Calculated properties

| formula | space group | case | measured | functional | remark | result |
|---|---|---|---|---|---|---|
| tetragonal Au₄V | I4/m, tetragonal | - | ordered moment = 1 μB (for V, pulsed-field magnetization) | r2SCAN | - | electronic density of states near the Fermi level (within about 0.2 eV) 0.596 states/eV per atom; spin polarisation in the vicinity of the Fermi level 49.79 %; largest local magnetic moment (spin contribution) 2.089 Bohr magnetons |
| η2-AlCu | C2/m, monoclinic | starting from the P1̄ structure | - | r2SCAN | - | electronic density of states near the Fermi level (within about 0.2 eV) 0.203 states/eV per atom |
| fcc Cu | - | P = 9 GPa | - | LDA | - | electronic density of states near the Fermi level (within about 0.2 eV) 0.277 states/eV per atom; average electron speed at the Fermi level 11.48 10⁵ m/s; H − H_hcp -12.00 meV atom⁻¹ |
| orthorhombic Bi₂Sr₂Zn | Ibam, orthorhombic | +2.4% strain along [001], no Poisson relaxation | - | r2SCAN | doubtful | electronic density of states near the Fermi level (within about 0.2 eV) 0.036 states/eV per atom |
| cubic Co | Fd3̄m, cubic | - | Co (P63/mmc): shear modulus = 75 GPa; Co (phase not stated): ordered moment = 1.71 μB (for Co, spin moment, 3d plus 4s, neutron diffraction); Co (α): Young's modulus = 210 GPa (298 K) | PBEsol | - | electronic density of states near the Fermi level (within about 0.2 eV) 1.176 states/eV per atom; spin polarisation in the vicinity of the Fermi level -76.34 %; arithmetic mean of the Voigt and Reuss shear moduli 92.21 GPa; Hill-averaged Young's modulus 242.6 GPa; largest local magnetic moment (spin contribution) 1.857 Bohr magnetons; structural energy difference ΔE relative to the hcp phase 223.2 meV atom⁻¹ |
| tetragonal AlBiO₆Ti₂ | P4/mmm, tetragonal | P = 5 GPa | - | PBEsol | - | electronic density of states near the Fermi level (within about 0.2 eV) 0.122 states/eV per atom |
| orthorhombic Al₃Cu₂ | Immm, orthorhombic | under uniaxial strain of +1.6% in the [100] direction | - | PBEsol | - | electronic density of states near the Fermi level (within about 0.2 eV) 0.349 states/eV per atom; E_strained − E_unstrained 0.875 meV atom⁻¹; uniaxial stress (+ tensile, − compressive) 0.983 GPa |
| hexagonal N₃NbTa₂ | P6̄, hexagonal | under biaxial strain of +2% in the (101̄0) plane | - | revTPSS | doubtful: the average over energy may be far from the value at the Fermi level itself, and can even change the other way | electronic density of states near the Fermi level (within about 0.2 eV) 0.112 states/eV per atom |
| BeSiCTe | - | sheet | - | RPBE+D3+SOC | - | electronic density of states near the Fermi level (within about 0.2 eV) 0.100 states/eV per atom |
| B2 AlNi | - | - | - | PBE | - | electronic density of states near the Fermi level (within about 0.2 eV) 0.418 states/eV per atom; average electron speed at the Fermi level 7.288 10⁵ m/s |
| tetragonal GaMnNi₂ | I4/mmm, tetragonal | under uniaxial strain of -1.5% in the [100] direction | GaMnNi2 (Fm-3m): ordered moment = 2.27 μB (for Mn, 230 K, Mn on Mn site) | PBEsol | - | electronic density of states near the Fermi level (within about 0.2 eV) 0.426 states/eV per atom; average electron speed at the Fermi level 4.491 10⁵ m/s; spin polarisation in the vicinity of the Fermi level 13.38 %; largest local magnetic moment (spin contribution) 3.107 Bohr magnetons; E_strained − E_unstrained 1.071 meV atom⁻¹; uniaxial stress (+ tensile, − compressive) -1.907 GPa |
| monoclinic Al₆CuRu₂ | C2/m, monoclinic | - | - | optB88-vdW | - | electronic density of states near the Fermi level (within about 0.2 eV) 0.212 states/eV per atom |
| rhombohedral AgSSbSe | R3m, rhombohedral | using the AgAuSSe cell parameters | - | LAK | - | electronic density of states near the Fermi level (within about 0.2 eV) 0.345 states/eV per atom; average electron speed at the Fermi level 3.551 10⁵ m/s |
| Se₃SnTeZr | - | sheet | - | LDA | - | electronic density of states near the Fermi level (within about 0.2 eV) 0.174 states/eV per atom |
| hexagonal CuIn₂Ni₃ | P6̄m2, hexagonal | - | - | r2SCAN | - | electronic density of states near the Fermi level (within about 0.2 eV) 0.512 states/eV per atom |
| monoclinic AuCoNi₂Si₄ | Pm, monoclinic | -3% (001) biaxial strain, out-of-plane dimension fixed | - | LDA | - | electronic density of states near the Fermi level (within about 0.2 eV) 0.291 states/eV per atom |
| hexagonal Sb2Te | P-3m1 | - | - | revPBE | doubtful | electronic density of states near the Fermi level (within about 0.2 eV) 0.084 states/eV per atom |
| Hf3Ti2N5 | R-3m | -1.6% biaxial strain in the (0001) plane | - | RPBE | - | electronic density of states near the Fermi level (within about 0.2 eV) 0.390 states/eV per atom |
| tetragonal CdFeMg₂O₄ | P4/mmm, tetragonal | - | - | PBE | - | electronic density of states near the Fermi level (within about 0.2 eV) 0.369 states/eV per atom; spin polarisation in the vicinity of the Fermi level -69.53 %; largest local magnetic moment (spin contribution) 2.740 Bohr magnetons |
| MgCu2 | Fd-3m | at 20 GPa | - | r2SCAN | - | electronic density of states near the Fermi level (within about 0.2 eV) 0.391 states/eV per atom |
| hexagonal ordered Mo₀.₅W₀.₅Co₃ | P6̄m2, hexagonal | - | - | PBE | - | electronic density of states near the Fermi level (within about 0.2 eV) 0.711 states/eV per atom; spin polarisation in the vicinity of the Fermi level -11.51 %; largest local magnetic moment (spin contribution) 0.396 Bohr magnetons |
| Si2CGe | Pmn21 | - | - | r2SCAN | - | electronic density of states near the Fermi level (within about 0.2 eV) 0.162 states/eV per atom |
| NiCuAl2 | Imm2 | -0.5% uniaxial strain along [001] | - | PW91 | - | electronic density of states near the Fermi level (within about 0.2 eV) 0.372 states/eV per atom; average electron speed at the Fermi level 6.846 10⁵ m/s |
| tetragonal MoNbRu₂ | P4/mmm, tetragonal | under biaxial strain of -0.75% in the (100) plane | - | PBEsol | - | electronic density of states near the Fermi level (within about 0.2 eV) 1.082 states/eV per atom; E_strained − E_unstrained 2.769 meV atom⁻¹; avg. in-plane stress (+ = tension) -3.630 GPa |
| Au3In2Sn | C2/m | - | - | WC | - | electronic density of states near the Fermi level (within about 0.2 eV) 0.295 states/eV per atom |
| NaFeAs | P4/nmm | - | - | MS2 | - | electronic density of states near the Fermi level (within about 0.2 eV) 0.467 states/eV per atom |
| AlGaAs2 | P-3m1 | - | - | rVV10 | - | electronic density of states near the Fermi level (within about 0.2 eV) 0.450 states/eV per atom |
| tetragonal CMn₂ReSn | P4/mmm, tetragonal | +1% (001) biaxial strain, out-of-plane dimension fixed | - | PW91 | - | electronic density of states near the Fermi level (within about 0.2 eV) 0.744 states/eV per atom; spin polarisation in the vicinity of the Fermi level -6.78 %; largest local magnetic moment (spin contribution) 1.613 Bohr magnetons |
| trigonal CrMoN₄W₂ | P3̄m1, trigonal | under uniaxial strain of -1% in the [0001] direction | - | r2SCAN | doubtful: the average over energy may be far from the value at the Fermi level itself, and can even change the other way | electronic density of states near the Fermi level (within about 0.2 eV) 0.431 states/eV per atom |
| cubic Li₃Zn | Fm3̄m, cubic | - | - | PBE | - | electronic density of states near the Fermi level (within about 0.2 eV) 0.450 states/eV per atom; average electron speed at the Fermi level 7.520 10⁵ m/s; arithmetic mean of the Voigt and Reuss shear moduli 8.88 GPa; Hill-averaged Young's modulus 23.74 GPa; c11 26.85 GPa; c12 22.82 GPa |
| orthorhombic ordered Hf₀.₅Ti₀.₅Si₂ | Amm2, orthorhombic | +1.5% strain along [100], no Poisson relaxation | - | LDA (VWN) | - | electronic density of states near the Fermi level (within about 0.2 eV) 0.246 states/eV per atom |
| trigonal NbSSe | P3̄m1, trigonal | using the MoSSe cell parameters | - | GFN1-xTB (tight binding) | doubtful: it relaxed to a cell whose proportions differ from the given one's by over 8% | electronic density of states near the Fermi level (within about 0.2 eV) 1.564 states/eV per atom |